DFT results

Crystal; Space group; System; Functional; Result; expt.
Al1 As3 Ga3 P1; Pmm2, No. 25; +3% strain along the [100] axis, no transverse cell relaxation; hybrid DFT (HSE06); "theoretical lowest direct bandgap 1.662 eV; strain energy 8.589 meV atom⁻¹; tension-positive uniaxial stress 4.157 GPa"; -
Co1 Ir2 Nb1; Ama2, No. 40; -; DFT (r2SCAN); volume per atom 14.0 Å3/atom; -
CsPbBr3; P4/mbm; -1% uniaxial strain along [100]; DFT-PBEsol; volume per atom 39.1 Å3/atom; unstrained CsPbBr3 (Pnma): volume 39.66 Å³/atom (293 K, diffraction)
Zr3Nb3Ir2; Pmm2; on the lattice of Ti3Nb3Ir2; DFT-PBEsol; bulk elastic modulus 297 GPa; -
Cr1 P8 V1; C2, No. 5; -; PET-OMat-S (machine-learned potential); volume per atom 15.4 Å3/atom; -
Cu3 Li1 Te4 Zr1; P-43m, No. 215; -; DFT-PBEsol; theoretical lowest direct bandgap 1.709 eV; -
BaSn2O3; C2/c; at 1 GPa; hybrid DFT (HSE06); theoretical lowest direct bandgap 2.272 eV; -
Hf1 P2 Sc1; R-3m, No. 166; -; DFT-PBEsol; theoretical bandgap 0.00 eV; -